Crystal; Space group; System; Method; Remark; Result; experiment
Na6S5O; P31m, trigonal; -1.5% (0001) biaxial strain; r2SCAN; without LO-TO splitting; top zone-centre optical mode 679 cm-1; -
PbRb2ClF6; Fm-3m, cubic; at the lattice parameters of Cs2PbClF6; r2SCAN; -; "average nearest-neighbor distance 2.420 Å; average distance from the Rb site to its 12 nearest neighbors 3.438 Å"; -
YInSc2Al2N6; C2; +1.6% uniaxial strain along [010]; PBE; -; cell volume per atom 11.5 Å^3/atom; -
calcite-type VBO3; R-3c; +1% biaxial strain in the (0001) plane; MACE-MPA-0 (machine-learned potential); -; "strain energy 2.421 meV/atom; average in-plane normal stress (+ tensile, − compressive) 4.104 GPa"; -
AgAlTe2; I-42d; -; PBEsol; -; "elastic stiffness coefficient c33 63.58 GPa; elastic stiffness coefficient c44 24.11 GPa; Voigt-Reuss-Hill Poisson ratio ν_VRH 0.343; aggregate compressional wave velocity VP 3.701 km/s; transverse elastic wave velocity in the polycrystal 1.810 km/s; elastic Debye temperature θD 195.3 K"; -
AlLiS2; P3m1, trigonal; -; PBEsol; -; cell volume per atom 19.7 Å^3/atom; -
Al5P2As3; R3m, rhombohedral; +1% equibiaxial strain in (0001), other strain components zero; r2SCAN; -; hole effective mass (harmonic mean over directions) 0.307 m₀; -
PdPtNi2; Pmmm, orthorhombic; -; MACE-MPA-0 (machine-learned potential); -; compression modulus 199 GPa; -
In2SeS; R3m, rhombohedral; -; LDA; -; conduction-band effective mass 0.09 m₀; -
GeSi3C4; P3m1; +0.75% biaxial strain in the (0001) plane; PBEsol; -; "strain energy 2.058 meV/atom; average in-plane normal stress (+ tensile, − compressive) 4.141 GPa"; -
MgZn3O4; Cc; -3% biaxial strain in the (001) plane, other dimensions held; GLLB-SC; -; calculated lowest direct bandgap 3.373 eV; Mg0.25Zn0.75O (alloy, wurtzite, P63mc): band gap = 3.8 eV (film, 300 K, optical absorption)
NaNbO3; Pna21; -; LDA; -; calculated band gap 2.36 eV; NaNbO3 (orthorhombic perovskite, Pbcm): band gap = 3.45 eV
Sc2Al3B3N8; Pm; at 4 GPa; r2SCAN; -; hole effective mass (harmonic mean over directions) 1.345 m₀; -
Hf3S4Se2; P-3m1, trigonal; P-3m1 chemical order, 33% hetero-pairs; PET-MAD-S 1.6+D3(BJ) (machine-learned potential); without LO-TO splitting; top zone-centre optical mode 318 cm-1; -
NbZr3O8; Amm2, orthorhombic; -; SevenNet-l3i5 (machine-learned potential); without LO-TO splitting; top zone-centre optical mode 634 cm-1; -
SnLaLi2; Fm-3m, cubic; -; RPBE+D3; -; "DOS within ~0.2 eV of EF 0.360 states/eV per atom; mean Fermi speed 6.267 10⁵ m/s"; -